{"formula": "copper cadmium hafnium selenide Cu2CdHfSe4", "sg": "#121", "case": "-0.5% uniaxial strain along [001]", "xc": "PBEsol", "atomic volume [A^3/atom]": 24}
{"formula": "In3GaTa4O16", "sg": "C2", "xc": "PBEsol", "atomic volume [A^3/atom]": 12}
{"formula": "CS14", "sg": "#166", "case": "at 8 GPa", "xc": "rVV10", "atomic volume [A^3/atom]": 20, "experiment": "CS14 (R-3m) at ambient pressure: volume = 25.30 Å³/atom (diffraction)"}
{"formula": "lead cadmium selenide PbCdSe2", "sg": "#59", "xc": "sX-LDA", "atomic volume [A^3/atom]": 28}